Simulation summary

Formula & Symmetry & Case & Functional & Remark & Result & measured \\
\hline
AlFePt & P6$_{3}$/mmc, #194 & - & MACE-MPA-0 (machine-learned potential) & without LO-TO splitting & highest optical phonon frequency at Γ 311 cm-1 & - \\
C$_{4}$N$_{4}$NbTa$_{6}$W & Fmm2, #42 & +2% [010] uniaxial strain & HSE & - & calculated energy band gap 0.00 eV & - \\
Ag$_{10}$AuPt & Cm, #8 & -0.8% [010] uniaxial strain & r²SCAN & - & longest Au bond length in the first coordination shell 2.902 Å; average transverse strain 0.245 % & - \\
AuK$_{3}$Na$_{2}$O$_{2}$Te & P$\bar{4}$m2, #115 & under biaxial strain of -2% in the (001) plane & GGA-PBEsol & - & electron effective mass 1.11 m₀ & - \\
ErTi2Ga4 & I4/mmm & +1.5% biaxial strain in the (001) plane, other dimensions held & GGA-PBEsol & doubtful & N(E) within ~0.2 eV of E$_{F}$ 1.662 states/eV per atom; DOS spin polarization near E$_{F}$ -50.37 % & - \\
Ag$_{3}$HfNaTe$_{4}$ & P$\bar{4}$3m, #215 & - & M06-SX & - & average volume per atom 32.6 Å^3/atom & - \\
Br$_{2}$I$_{2}$K$_{2}$Te & P4$_{2}$/mnm, #136 & - & r²SCAN & - & energy relative to the ordered Fmmm structure 12.77 meV atom⁻¹ & - \\
Ni$_{3}$Ti$_{5}$ & P4/mmm, #123 & under biaxial strain of +1.2% in the (001) plane & GGA-PBEsol & - & average volume per atom 13.9 Å^3/atom & - \\
Cs2NbI6 & Fm-3m & +1.2% biaxial strain in the (110) plane & r²SCAN & doubtful: a missing or small moment may come from starting with too little spin, or none & N(E) within ~0.2 eV of E$_{F}$ 1.186 states/eV per atom & - \\
Hf$_{4}$Se$_{8}$Te$_{2}$W & P3m1, #156 & - & HSE & doubtful: it includes the strain energy of another functional's geometry & E$_{form}$ -1.11 eV per atom & - \\
A15 V3Pt & Pm-3n & -2% biaxial strain in the (001) plane & DFT-LDA & - & calculated energy band gap 0.00 eV & unstrained V3Pt (Pm-3n): band gap 0 eV (a metal, no gap) \\
Pb$_{3}$S$_{3}$Se$_{2}$Zn$_{2}$ & R$\bar{3}$m, #166 & - & WC & - & average volume per atom 22.4 Å^3/atom & - \\
Hf2Co2Ag & P4/mbm & - & r²SCAN & - & C$_{44}$ 72.56 GPa; Hill-averaged Poisson ratio 0.311; longitudinal wave speed c$_{L}$ in a polycrystal 4.480 km s⁻¹; transverse sound velocity v$_{t}$ of the polycrystalline aggregate 2.344 km s⁻¹; Debye temperature Θ$_{D}$ from the average sound velocity 311.1 K & - \\
Cd$_{5}$Se$_{7}$Zn$_{2}$ & R3m, #160 & - & Stillinger-Weber (force field) & - & C$_{44}$ 25.53 GPa; Hill-averaged Poisson ratio 0.276; longitudinal wave speed c$_{L}$ in a polycrystal 4.153 km s⁻¹; transverse sound velocity v$_{t}$ of the polycrystalline aggregate 2.310 km s⁻¹; Debye temperature Θ$_{D}$ from the average sound velocity 258.1 K & - \\
BaFeSeO6 & C2 & spins up-down-up-down & PBE0 & - & calculated energy band gap 4.12 eV & - \\
C$_{6}$H$_{16}$I$_{2}$N$_{2}$Pd & C2/c, #15 & pressure: 2 GPa & HSE & - & electron effective mass 1.04 m₀ & - \\
Ba$_{2}$NiO$_{6}$Re & Fm$\bar{3}$m, #225 & - & HSE & - & calculated energy band gap 0.00 eV & - \\
F$_{2}$O$_{3}$Pb$_{2}$Ti & P4/nmm, #129 & - & PBEsol0 & - & calculated direct band gap 5.177 eV & - \\
Fe$_{3}$IrN & Pm$\bar{3}$m, #221 & - & r2SCAN+SOC & - & N(E) within ~0.2 eV of E$_{F}$ 0.711 states/eV per atom; largest single-site spin moment (m$_{max}$) 2.754 μ_B; maximum absolute local orbital moment 0.136 μ_B & - \\
Cu$_{5}$Ge & R32, #155 & - & optB88-vdW & - & E$_{form}$ 0.03 eV per atom & - \\
HfTa$_{2}$W$_{8}$ & C2/m, #12 & -0.75% [001] uniaxial strain & r²SCAN & - & longest Ta bond length in the first coordination shell 3.258 Å; average transverse strain 0.243 % & - \\
CaCdNb$_{4}$O$_{12}$ & C2/m, #12 & - & GGA-PBEsol & - & electron effective mass 1.47 m₀ & - \\
Zr2TiGe6 & C222 & - & r²SCAN & - & crystallographic density D$_{x}$ 7.069 g/cm3; nearest-neighbor distance averaged over all atoms 2.719 Å; lattice parameter a 5.071 Å; b 8.840 Å; c lattice constant 6.981 Å; avg. NN distance at the Ti site (10 neighbors) 2.845 Å & - \\
ilmenite nickel titanate & - & - & WC & not the ground state & magnetic moment 0.40 μB per atom & saturation moment per atom 0.446 μB (in a saturating field, 1.5 K, pulsed-field magnetisation) \\
Mo$_{6}$NbTa$_{5}$ & Immm, #71 & shear strain of +3.6% between the [001] and [010] directions & SevenNet-0 (machine-learned potential) & - & elastic strain energy 2.654 meV atom⁻¹; shear stress component 1.416 GPa & - \\
PPdPt$_{2}$Te & P2$_{1}$/m, #11 & - & HSE & - & N(E) within ~0.2 eV of E$_{F}$ 0.300 states/eV per atom & - \\
AsPb & C2/m, #12 & - & r2SCAN+rVV10 & - & lattice parameter a 16.55 Å; b 4.304 Å; c lattice constant 10.23 Å; crystallographic density D$_{x}$ 7.811 g/cm3; nearest-neighbor distance averaged over all atoms 2.623 Å; angle β between the conventional lattice vectors a and c 98.95 deg & - \\
Ir$_{2}$MnZn & R$\bar{3}$m, #166 & - & SOGGA11 & - & calculated energy band gap 0.00 eV & - \\
CeCuGe$_{2}$Mn & I$\bar{4}$m2, #119 & - & DFT-LDA & doubtful: the average over energy may be far from the value at the Fermi level itself, and can even change the other way & N(E) within ~0.2 eV of E$_{F}$ 2.001 states/eV per atom; DOS spin polarization near E$_{F}$ 30.50 % & - \\
nickel tungstate & P2/c, #13 & 90° magnetic spiral & GGA-PBEsol & - & magnetic moment 0.00 μB per atom & - \\
O$_{3}$SSi$_{2}$ & P1, #1 & ordered P1 structure with 42% unlike-atom pairs & SevenNet-l3i5 (machine-learned potential) & - & E$_{form}$ -2.18 eV per atom & - \\
high-temperature barium metasilicate & - & - & rSCAN & - & photon energy at which the absorption coefficient reaches 10 μm⁻¹ 6.529 eV; reflectivity at 589 nm 7.054 %; n(589 nm) 1.723; extinction coefficient k at 589 nm 0.000; n(193 nm) 2.151; extinction coefficient k at 193 nm 0.119 & refractive index 1.67 \\